Simulation summary

PBEsol run on tantalum(V) nitride in Cmcm, +1.5% biaxial strain in the (010) plane finished: computed band gap Eg = 1.0 eV
HSE06 run on GaTi3Zn2 in P4/mmm, +0.75% biaxial strain in the (001) plane finished: computed band gap Eg = 0.0 eV
BEEF-vdW run on Ge3S2Se4 in P-3m1 finished: computed band gap Eg = 0.0 eV
HSE06 run on AlSr in I4/mmm, on the lattice of BaAl finished: computed band gap Eg = 0.0 eV
B1WC run on As2SSe2 in R-3m, +3% biaxial strain in the (0001) plane, other dimensions held finished: computed band gap Eg = 0.9 eV; vs measured: unstrained As2SSe2 (amorphous): optical gap 1.94 eV
HSEsol run on dinickel silicide in Fm-3m, on the lattice of Ir2Si finished: computed band gap Eg = 0.0 eV; vs measured: unstrained Ni2Si (Pnma): band gap 0 eV (metallic, no gap)
HSEsol+SOC run on Ba3O9Sc2Zr in P-3m1, +4.5% biaxial strain in the (11-20) plane finished: computed band gap Eg = 0.0 eV
PBEsol run on B20 RuGe in P213, -0.5% uniaxial strain along [110] (remark: doubtful: the gap is so narrow that the bands may be crossed or inverted) finished: computed band gap Eg = 0.1 eV; vs measured: unstrained RuGe (B20 cubic, P213): band gap 0.15 eV (ceramic, electrical resistivity)
PBE0 run on GeO4Si in I4_1md, -2% uniaxial strain along [110] finished: computed band gap Eg = 6.1 eV
HISS run on Mo2TaW3 in Cmm2 finished: computed band gap Eg = 0.0 eV
HSE06 run on In2MgN4Sn in I-42m finished: computed band gap Eg = 1.3 eV
DD-PBE0 run on As2K2MgZn in P-4m2 finished: computed band gap Eg = 1.2 eV
HSE06 run on CsLiMnTe2 in I-4m2, -1.6% biaxial strain in the (001) plane (remark: not the ground state) finished: computed band gap Eg = 2.2 eV
r2SCAN0 run on Ba2Sr2As2O in I4/mmm finished: computed band gap Eg = 2.1 eV
r2SCAN+SOC run on MgYSiGe2 in P3m1 finished: computed band gap Eg = 0.0 eV
PBEsol run on Hf2N2Te in Immm finished: computed band gap Eg = 0.7 eV